Simulation summary

Crystal & Symmetry & System & Method & Remark & Result & expt. \\
\hline
Sc4SiPS2 & - & (100)-oriented film, ~10 Å thick, outermost Sc replaced by Al & HSE & doubtful & density of states within about 0.2 eV of the Fermi level 0.198 states/eV per atom & - \\
orthorhombic Ti2NbSi6 & C222, orthorhombic & - & r2SCAN+D3(BJ) & - & formation energy -0.59 eV per atom & - \\
alpha-Fe2O3 & R-3c & - & PET-OMat-S (machine-learned potential) & - & volume 10.6 Å³ per atom & volume = 10.04 Å³/atom (diffraction) \\
FeCo2Pt5Ni2 & P2/m & - & HSE & - & density of states within about 0.2 eV of the Fermi level 0.308 states/eV per atom; spin polarisation near the Fermi level -29.09 %; largest spin moment on one atom 3.552 μB & - \\